* NaBa4AuC2O10 [I-42m], at a pressure of 12 GPa: hybrid DFT (HSE06) calculated band gap 4.58 eV
* Sr2CdTeO6 [Fm-3m], lattice parameters set to Ba2CdTeO6 values: r²SCAN0 calculated band gap 3.99 eV [lab value: unstrained Sr2CdTeO6 (P21/c): band gap 3.8 eV (powder, diffuse reflectance)]
* silver iron sulfide [I-4]: hybrid DFT (HSE06) calculated band gap 1.91 eV [lab value: AgFeS2 (I-42d): band gap 0.88 eV (nanostructure, optical measurements on nanowire ensembles)]
* SrPb2SnO [P4/mmm], on the lattice of Ba2SrSnO: hybrid DFT (HSE06) calculated band gap 0.00 eV
* SiGe9 [I-4m2], -1.6% uniaxial strain along [110]: DFT (r2SCAN) calculated band gap 0.48 eV
* Au4SnSiBi4 [Pm]: SG4 calculated band gap 0.00 eV
* MgTl2SiSe4 [I-42m]: hybrid DFT (HSE06) calculated band gap 1.22 eV
* LaAsO3 [R3m]: DFT (PBEsol) calculated band gap 4.04 eV
* SnHfO3 [P21/m], lattice parameters set to PbHfO3 values: DFT-LDA calculated band gap 2.02 eV
* PtIr [Pmmn]: DFT-LDA calculated band gap 0.00 eV
* Mg2Hg5S7 [R3m]: SCAN0 calculated band gap 1.75 eV
* Ga2Al2N3As [P3m1], biaxial ε∥ = +3%, (0001) plane: DFT-LDA calculated band gap 0.00 eV
* TaNb5 [C2/m]: hybrid DFT (HSE06) calculated band gap 0.00 eV
* ordered Ga0.75Al0.25As [R3m]: PBE0 calculated band gap 2.12 eV [lab value: Ga0.75Al0.25As (alloy, F-43m): band gap 1.81 eV (film, 300 K, direct, reflectivity)]
* Ti3N2O3 [Cmcm]: hybrid DFT (HSE06) calculated band gap 2.73 eV
* Mg2CuAlSe4 [I-42m]: AM05 calculated band gap 1.43 eV
* VPd [Pmma]: vdW-DF calculated band gap 0.00 eV
* MgCdS2 [Cm]: AM05 calculated band gap 2.11 eV
* KInSTe [Cc], lattice parameters set to AgInSTe values: hybrid DFT (HSE06) calculated band gap 2.15 eV
* CuAl3As2Se2 [P-4m2]: hybrid DFT (HSE06) calculated band gap 2.07 eV
* AuAlSeTe [I212121]: DD-r²SCANH calculated band gap 1.30 eV
* magnesium oxide [P42/mnm], uniaxial strain ∥ [110]: -0.5%: hybrid DFT (HSE06) calculated band gap 5.02 eV [lab value: unstrained MgO (Fm-3m): band gap 7.6 eV]
* SnPb3STeSe2 [Pmm2], uniaxial strain ∥ [100]: -1%: PBEsol0 calculated band gap 1.23 eV
* KBiSeTe [R3m]: mBEEF calculated band gap 1.44 eV
* NaMgBi [F-43m]: hybrid DFT (HSE06) calculated band gap 0.58 eV
* ordered Ga0.5Al0.5As [R3m]: HSE12s calculated band gap 1.96 eV
* MgHfN2 [I-42d]: hybrid DFT (HSE06) calculated band gap 3.59 eV
* Sc2YAl2N5 [R3m], (0001) plane strained biaxially by +3%, remaining dimensions unchanged: hybrid DFT (HSE06) calculated band gap 1.29 eV
* CaCuGeSi2 [I4mm], on the lattice of CaPtGeSi2: HSE03 calculated band gap 0.00 eV
* Cd4ZnSTe4 [R3m], -1.5% biaxial strain in the (11-20) plane, other dimensions held: DFT (r2SCAN) calculated band gap 0.79 eV
* RbCdTlCl6 [P312]: MS-PBEl calculated band gap 2.67 eV
* AcLaTl2Se2S2 [P2/m], [010], [100] shear strain component = +0.75%: DFT (r2SCAN) calculated band gap 2.26 eV